DFT results

At the DFT (PBE) level, Mn6InGaC2 (P4/mmm, no. 123) shows a formation energy of -0.10 eV/atom.
At the PET-OMat-S (machine-learned potential) level, α-lithium aluminate (R-3m, no. 166) (P = 12 GPa) shows a volume of 7.6 Å³/atom. Measurements on LiAlO2 (P41212) at ambient pressure find a volume of 10.43 Å³/atom (345 K, diffraction).